| formula | symmetry | system | measured | functional | remark | result |
|---|---|---|---|---|---|---|
| magnesium aluminate | Imma, no. 74 | +2.4% biaxial strain in the (010) plane | unstrained MgAl2O4 (Fd-3m): volume 9.45 Å³/atom (diffraction) | rigid-ion Morse (force field) | - | volume 9.4 Å³ per atom |
| TaNbMo2Ni12 | Pmm2, no. 25 | -0.75% biaxial strain in the (001) plane | - | LDA | - | volume 11.3 Å³ per atom |
| Ti5SiN8 | I-4, no. 82 | - | - | PBE | - | formation energy -1.19 eV per atom |
| SnSi5Ge6 | Cm, no. 8 | - | - | MACE-MPA-0 (machine-learned potential) | - | shear modulus (Hill average) 35.72 GPa; Young's modulus (Hill average) 91.43 GPa; Poisson's ratio (Hill average) 0.280; Vickers hardness (empirical estimate) 5.394 GPa; longitudinal speed of sound in a polycrystal 5.259 km/s; transverse speed of sound in a polycrystal 2.908 km/s |
| MoReS3Se | P-6m2, no. 187 | +1% biaxial strain in the (0001) plane | - | PBE+D3(BJ) | - | strain normal to the (0001) plane -0.779 % |
| AsNbO4 | Cmcm, no. 63 | - | - | PBE | - | formation energy -1.96 eV per atom |
| wurtzite magnesium oxide | P6_3mc, no. 186 | at 1.5 GPa | MgO (Fm-3m) at ambient pressure: density 3.58 g/cm³ (Irtran 5) | PBEsol | - | lattice constant a 3.478 Å; lattice constant c 4.177 Å; density 3.059 g/cm³; mean distance to the nearest neighbour 2.008 Å; shortest distance from O to its first shell of neighbours 2.008 Å; longest distance from O to its first shell of neighbours 2.085 Å |
| hafnium titanate | Pmmn, no. 59 | at 10 GPa | HfTiO4 (Pbcn) at ambient pressure: density 7.21 g/cm³ | PBE | - | lattice constant a 3.442 Å; lattice constant b 3.475 Å; lattice constant c 10.15 Å; density 7.942 g/cm³; mean distance to the nearest neighbour 1.977 Å; shortest distance from Ti to its first shell of neighbours 1.940 Å |
| Hf2Ti5IrSi8 | Pm, no. 6 | +3.6% biaxial strain in the (010) plane | - | PBE | - | density of states within about 0.4 eV of the Fermi level 0.526 states/eV per atom |
| CsCu2I3 | Cmcm, no. 63 | - | - | PBEsol | - | hole mass (harmonic mean over directions) 0.886 m_e |
| BeCdSeTe | P3m1 | - | - | PBEsol | - | density 5.450 g/cm³; mean distance to the nearest neighbour 2.380 Å; lattice constant a 4.106 Å; lattice constant c 6.844 Å; mean distance from the Be site to its 4 nearest neighbours 2.423 Å |
| CuPt-ordered Ga2PAs | R3m, no. 160 | +1.5% biaxial strain in the (11-20) plane, other dimensions held | - | PET-OMat-S (machine-learned potential) | without LO-TO splitting | highest zone-center phonon 323 cm⁻¹ |